Simulation summary

In the lab, NbON (P21/c) shows a band gap of 2.1 eV (film). r2SCANh predicts that baddeleyite-type niobium(V) oxynitride (space group P2₁/c, no. 14) has a calculated bandgap of 2.70 eV.

r2SCAN+rVV10 predicts that Ba2 Cl1 I1 O1 (space group Ima2, no. 46) has a net magnetic moment μ of 0.00 μ_B/atom.